When the (1 0 0) facet of LaNi₉In₂ in No. 127 (4.1 Å thick layer) is calculated with optPBE-vdW (remark: doubtful: it includes the strain energy of another functional's geometry), the surface energy γ is 1.67 J/m².
When Ag at the Au position in Ba₂Au in No. 164 (site fraction 1/9) is calculated with HISS, the density of states within about 0.4 eV of the Fermi energy is 0.747 states/eV per atom.
We ran DFT-LDA on a neutral S antisite on the Se site (site 5 of 7) in In₈Se₇S in No. 156 (supercell of 48 atoms) and found that its calculated HOMO-LUMO gap is 0.174 eV.
When the (1 0 0) facet of Sc₂AlSi₂ in No. 127 (16.4 Å thick layer) is calculated with r²SCAN, the average distance from each atom to its closest neighbor is 2.549 Å, the slab thickness between the outermost nuclei is 15.17 Å and the shortest interatomic distance d_min is 2.339 Å.
We ran TM on MgCoGa₂ in No. 14 (remark: doubtful: it includes the strain energy of another functional's geometry) and found that its ΔE_f is -0.31 eV/atom.
When a neutral B interstitial in ScZnIn2 in P4/mmm (32-atom cell, from the pure elements) is calculated with GAM (remark: doubtful: it includes the strain energy of another functional's geometry), the E_f is 2.74 eV.
We ran optB88-vdW on the (1 1 0) facet of Hf₄MoPd in No. 123 (11.7 Å thick layer) and found that its electron work function is 4.40 eV.
We ran r²SCAN on the (1 1 0) facet of Y₂CoAg in No. 123 (7.1 Å thick layer) (remark: doubtful: it includes the strain energy of another functional's geometry) and found that its surface energy γ is 1.20 J/m².
When As at the Se position in TaPtSe₂Te₂ in No. 164 (site fraction 1/8) is calculated with rVV10, the energy of substitution is 0.30 eV.
When In at the Ir position in A15 Mo₃Ir (site fraction 1/8) is calculated with r²SCAN, the unit-cell edge length a is 4.983 Å, the average bond length at the dopant site (12 nearest neighbors) is 2.823 Å and the volume change per atom is 0.948 %.
We ran r²SCAN on Ba₃CaFe₂O₉ in No. 164 and found that its unit-cell edge length a is 5.679 Å and its lattice parameter c is 7.048 Å.
When Cd at the Zn position in ZnInGa₃ in No. 1 (site fraction 1/5) is calculated with r2SCAN+SOC, the density of states within about 0.4 eV of the Fermi energy is 0.333 states/eV per atom.
We ran r²SCAN on a neutral Rh antisite on the La site in LaRhGa in No. 129 (supercell of 24 atoms) and found that its mean radial shift ⟨Δr⟩ of the defect's first neighbours (negative if inward) is -0.069 Å and its maximum change in position of a host atom is 0.289 Å.
When Br at the S position (site 7 of 12) in GeS₂ (germanium disulphide) in No. 7 (site fraction 1/24) is calculated with DFT-LDA (remark: doubtful), the total spin moment per cell is 0.333 Bohr magnetons and the maximum spin magnetic moment on a single atom is 0.127 Bohr magnetons.
When Cu2CdSnSe4 (I-42m) is measured, the band gap is 0.96 eV. When stannite copper cadmium tin selenide is calculated with r²SCAN, the calculated maximum bandgap in the neighbourhood of the Fermi energy is 0.573 eV and the calculated HOMO-LUMO gap is 0.000 eV.
We ran HISS on the (1 0 0) facet of IrB (iridium monoboride) in No. 129 (17.1 Å thick layer) and found that its calculated band gap E_g is 0.00 eV.
When Mo2W6Cr in Immm is calculated with HSE, the ΔE_f is 0.14 eV/atom.
We ran HSE on LiIn₂Se₃I in No. 1 and found that its calculated band gap E_g is 2.18 eV.
When a neutral Y vacancy (next to 3 Sb and 3 Te) in Y₈Sb₃PTe₄ in No. 166 (supercell size: 32 atoms, reference: pure elements) is calculated with GGA-PBEsol, the E_f is 2.14 eV.
We ran HSE on Ba₂Se₃ in No. 2 and found that its volume per atom is 34.1 Å³/atom.
We ran PET-MAD-S 1.6 (machine-learned potential) on Ge at the Pt position in PtTe in No. 166 (site fraction 1/14) (remark: doubtful: it includes the strain energy of another functional's geometry) and found that its energy of substitution is 0.96 eV.
When a sheet of Co₂AsTe₂ in No. 194 (3 monolayers) is calculated with rVV10, the density of states within about 0.2 eV of the Fermi energy is 0.565 states/eV per atom.
We ran GGA-PBEsol on a neutral Rh antisite on the Zn site in La₆RhZn₂ in No. 189 (supercell size: 27 atoms, reference: pure elements) and found that its E_f is -0.77 eV.
We ran LDA+U on the (0 1 0) facet of güggenite (MgCu₂O₃) (14.0 Å thick layer) (remark: doubtful: it includes the strain energy of another functional's geometry) and found that its surface energy γ is 1.71 J/m².
We ran HISS+SOC on GaAl₃N₃Sb in No. 156 and found that its calculated band gap E_g is 0.00 eV.
We ran r²SCAN on PdPtNi₃ in No. 6 and found that its mass per unit volume is 12.52 g/cm^3, its average distance from each atom to its closest neighbor is 2.502 Å, its unit-cell edge length a is 6.340 Å, its unit-cell edge length b is 2.668 Å, its lattice parameter c is 7.710 Å and its lattice parameter β (conventional cell) is 103.7 degrees.
When the (1 0 0) facet of TiIrAu in No. 12 (4.4 Å thick layer) is calculated with optB88-vdW (remark: doubtful: it includes the strain energy of another functional's geometry), the surface energy γ is 1.92 J/m².
When SiGeC₂ in No. 8 is calculated with HSE, the calculated band gap E_g is 3.04 eV.
When Fe at the Al position in magnesium aluminium oxide spinel in No. 227 (site fraction 1/16) is calculated with PBEsol+SOC, the total spin moment per cell is 4.992 Bohr magnetons, the maximum spin magnetic moment on a single atom is 4.004 Bohr magnetons and the maximum magnitude of the site-projected orbital moment is 0.021 Bohr magnetons.
When Sb at the Zn position in wurtzite-derived zinc silicon nitride (site fraction 1/8) is calculated with GAM, the total spin moment per cell is 1 Bohr magnetons and the maximum spin magnetic moment on a single atom is 0.273 Bohr magnetons.
We ran DFT-LDA on Zn at the Al position in Mg₂AgAlTe₄ in No. 121 (site fraction 1/5) (remark: doubtful: it includes the strain energy of another functional's geometry) and found that its energy of substitution is 1.11 eV.
We ran rVV10 on a sheet of In₃GaSe₄ in No. 8 (2 monolayers) and found that its cleaving energy is 0.33 J/m².